DFT results

| crystal | space group | case | theory | remark | result | measured |
|---|---|---|---|---|---|---|
| MoCo | Pnma | - | MACE-MPA-0 (machine-learned potential) | - | B0 230 GPa | - |
| monoclinic MgBi₂O₆ | C2/m, #12 | - | AM05 | doubtful: the gap is so narrow that the bands may be crossed or inverted | computed band gap 0.0 eV | MgBi2O6 (phase not stated): band gap 1.8 eV (approximate, n-type conductor) |
| Al5Ni4 | I4/mmm | - | SevenNet-l3i5 (machine-learned potential) | - | enthalpy of formation -0.4 eV atom⁻¹ | - |
| 2H-YCuO₂ | - | -3% biaxial strain in the (0001) plane | HSE06 hybrid DFT | - | onset of the high-absorption region (α ≥ 10/μm) 4.210 eV; reflectance at 589 nm 11.41 %; 589 nm refractive index 2.020; 589 nm extinction coefficient 0.000; 193 nm refractive index 1.654; 193 nm extinction coefficient 0.702 | - |
| cubic CrRu | Pm3̄m, #221 | - | r2SCAN+SOC | - | total magnetic moment per atom 1.1 Bohr magnetons per atom | - |
| cubic BN | F4̄3m, #216 | +2% biaxial strain in the (111) plane, other dimensions held | GW (G0W0 from PBE) | - | computed smallest direct gap 10.59 eV | BN (hexagonal (layered), P63/mmc): smallest direct gap 6.42 eV (film, 300 K, photocurrent excitation spectroscopy) |
| tetragonal LaCoSb | I4₁md, #109 | - | SevenNet-l3i5 (machine-learned potential) | doubtful: it relaxed to a cell whose proportions differ from the given one's by over 8% | mean atomic volume 24 A^3/atom | - |
| monoclinic Mo₃S₄Se₂ | Cm, #8 | +3% biaxial strain in the (001) plane | HSE06+D3 | - | computed smallest direct gap 1.940 eV; strain energy 11.26 meV per atom; mean in-plane normal stress in the tension-positive convention 3.029 GPa | - |
| monoclinic Ag₄Au₄Al | Cm, #8 | +2% biaxial strain in the (001) plane, other dimensions held | HSE06 hybrid DFT | - | computed band gap 0.0 eV | - |
| Pb2GeO4 | I4/mmm | - | r2SCAN meta-GGA | - | mean atomic volume 14 A^3/atom | - |
| C4H6N4O3S2 | P-1 | -0.5% biaxial strain in the (100) plane | HSE06+D3(BJ) | doubtful | direction-averaged hole mass mh (harmonic mean) 6.806 m_0 | - |
| monoclinic ordered GeSe₀.₂₅Te₀.₇₅ | Pm, #6 | +0.8% uniaxial strain along [100] | DFT-LDA | doubtful: the gap is so narrow that the bands may be inverted | electron effective mass m* 0.38 m_0 | - |
| pre-perovskite PbTiO3 | I4/m | at 10 GPa | r2SCAN meta-GGA | - | direction-averaged hole mass mh (harmonic mean) 0.945 m_0 | - |
| monoclinic Ca₂BiSbO₆ | C2/m, #12 | - | DFT (PBEsol) | without LO-TO splitting | highest optical phonon frequency at Γ 666 cm-1 | - |
| hexagonal MgHf₂B₆ | P6/mmm, #191 | - | PET-OMat-S (machine-learned potential) | - | Hill shear modulus 203.4 GPa; Hill-averaged Young's modulus 463.5 GPa; second-order elastic constant C11 530.0 GPa; second-order elastic constant C12 71.88 GPa; second-order elastic constant C13 80.18 GPa; second-order elastic constant C33 413.1 GPa | - |
| rhombohedral Mg₂Sc₂Pt₃ | R3̄m, #166 | - | HSE06 hybrid DFT | - | density of states N(E) averaged over approximately EF ± 0.2 eV 0.444 states/eV per atom | - |
| tetragonal CrCo₄Al₃ | P4/mmm, #123 | - | PBEsol+DMFT | - | largest persistent d-electron local moment in the paramagnet 1.917 μ_B; largest unscreened (instantaneous) d-shell local moment 2.683 μ_B | - |
| monoclinic ordered InTeCl₀.₅Br₀.₅ | Cm, #8 | - | MS-PBEl | - | computed band gap 1.6 eV | - |
| C3H5AuClN | P21/m | at 1 GPa | G0W0+BSE | - | lowest direct exciton binding energy 1.277 eV; E_opt (first bright exciton) 4.561 eV; refractive index n at 589 nm with electron-hole interaction 1.881 | - |
| tetragonal Sr₂VO₄ | I4/mmm, #139 | on the lattice of Sr2SiO4 | r2SCAN meta-GGA | - | average nearest-neighbor distance 2.031 angstrom; ⟨d⟩ from the V site to its 6 NNs 1.890 angstrom | - |
| orthorhombic ordered Ge₀.₂₅Sn₀.₇₅Te₀.₂₅Se₀.₇₅ | Imma, #74 | Imma order with 50% unlike pairs | DFT (PBEsol) | - | enthalpy of formation -0.3 eV atom⁻¹ | - |
| monoclinic Zr₂Ta₂NbCo | C2/m, #12 | -1% uniaxial strain along [001] | DFT (PBEsol) | - | density of states N(E) averaged over approximately EF ± 0.2 eV 0.798 states/eV per atom; strain energy 1.007 meV per atom; uniaxial stress (tension positive) -1.684 GPa | - |
| CsK2MnSe4 | I-42m | spins parallel | MS1 | - | total magnetic moment per atom 0.2 Bohr magnetons per atom | - |
| Cu3VO4 | P-3m1 | on the lattice of Cu3PO4 | r2SCAN+D3(BJ) | doubtful | direction-averaged hole mass mh (harmonic mean) 2.042 m_0 | - |
| cubic Cr₄AgCdSe₈ | F4̄3m, #216 | - | DFT (PBEsol) | - | second-order elastic constant C44 19.16 GPa; max. atomic spin moment ms 2.838 μ_B; ν_VRH 0.396; isotropic aggregate VP 4.109 km s⁻¹; polycrystalline shear wave velocity 1.707 km s⁻¹; Debye temperature (elastic) 207.7 K | - |
| orthorhombic BaPd₂Al₅ | Immm, #71 | - | r2SCAN meta-GGA | - | unit-cell edge length a 4.205 angstrom; b 7.345 angstrom; unit cell dimension c 10.27 angstrom; ρ_calc 5.081 g cm⁻³; average nearest-neighbor distance 2.603 angstrom | - |
| Sr3Fe2PbO9 | P-3m1 | - | r2SCAN meta-GGA | - | density of states N(E) averaged over approximately EF ± 0.4 eV 0.098 states/eV per atom; degree of spin polarisation around EF 78.95 %; max. atomic spin moment ms 3.433 μ_B | - |
| MgHgZn8Se6Te4 | C2 | - | r2SCAN meta-GGA | - | electron effective mass m* 0.12 m_0 | - |
| monoclinic ordered SnZrSe₃.₅Te₀.₅ | Pm, #6 | - | vdW-DF2 | - | density of states N(E) averaged over approximately EF ± 0.4 eV 0.312 states/eV per atom | - |
| rhombohedral Ba₂LaTaO₆ | R3̄, #148 | -1% biaxial strain in the (11-20) plane | DFT (PBEsol) | doubtful: the cells may differ in a second way, such as a distortion that only some of them made, so their differences needn't come from the stated change | electron effective mass m* 0.74 m_0 | - |
| orthorhombic Ba₃Mn₂O₅ | Immm, #71 | on the lattice of Ba3Cu2O5 | PBEsol+DMFT | - | largest persistent d-electron local moment in the paramagnet 4.693 μ_B; largest unscreened (instantaneous) d-shell local moment 4.726 μ_B | - |
| PdNi2InSb | P3m1 | +3% biaxial strain in the (0001) plane | HSE06 hybrid DFT | - | density of states N(E) averaged over approximately EF ± 0.2 eV 0.389 states/eV per atom; strain energy 24.98 meV per atom; mean in-plane normal stress in the tension-positive convention 7.646 GPa | - |